First-principles data

r2SCAN meta-GGA gives BaAg2SnSSe3 in Cm a median energy of the optical transitions of 4.975 eV. PET-OMat-S (machine-learned potential) predicts that La3RuIn in Fmmm has a lowest optical phonon at the zone centre (negative if imaginary) of 36.48 cm⁻¹. r2SCAN meta-GGA gives Ti6AgAu in Pm-3 a formation energy of -0.19 eV per atom. MS0 gives Nb5Al3C in P63/mcm a density of states within about 0.4 eV of the Fermi level of 0.484 states/eV per atom. rMS-RPBEl gives Cd2Hg2STe3 in P3m1 ((0001) biaxial strain, ε = +1%) an energy relative to the unstrained cell of 1.185 meV/atom and a mean in-plane stress, positive in tension of 0.659 GPa. AFQMC gives magnesium sulfide in F-43m a bulk modulus of 62 GPa. Experiment gives MgS (Fm-3m) a bulk modulus of 78.9 GPa (powder, high-pressure equation of state). r2SCAN+D3(BJ) gives HfPtS4 in P1 a density of 6.708 g/cm³, a mean distance to the nearest neighbour of 2.424 Å, a lattice constant a of 6.842 Å, a lattice constant b of 6.923 Å, a lattice constant c of 11.06 Å and a mean distance from the S site to its 3 nearest neighbours of 2.473 Å. DFT-LDA gives CrAu2Ni in I-4m2 a density of states within about 0.4 eV of the Fermi level of 0.906 states/eV per atom and a largest spin moment on one atom of 2.926 μB. GGA-PBEsol predicts that V8W in I4/mmm has a density of states within about 0.2 eV of the Fermi level of 1.496 states/eV per atom, a shear modulus (Hill average) of 50.80 GPa, a Young's modulus (Hill average) of 141.0 GPa, an elastic constant C11 of 318.6 GPa, an elastic constant C12 of 156.7 GPa and an elastic constant C13 of 152.8 GPa. vdW-DF3-opt2 predicts that face-centered cubic argon has a volume of 35.7 Å³ per atom. PET-OMat-S (machine-learned potential) gives Ta5W2 in C2/m ((001) biaxial strain, ε = -0.5%) an energy relative to the unstrained cell of 0.716 meV/atom and a mean in-plane stress, positive in tension of -1.310 GPa. r2SCAN meta-GGA gives TaNbCo4Mo2 in P-4m2 a volume of 13.3 Å³ per atom. GGA-PBEsol predicts that CaLaPt2Si4 in Amm2 (using the CaLaNi2Si4 cell parameters) has an elastic Debye temperature of 364.4 K. MS2 gives TlCaSbCl6 in P312 a mean electron effective mass of 1.22 electron masses. PET-OMat-S (machine-learned potential) predicts that CuFeCl3Br in P1 has a volume of 29.1 Å³ per atom. SOGGA predicts that Zn2In2GaGe in P1 has a calculated band gap of 0.00 eV.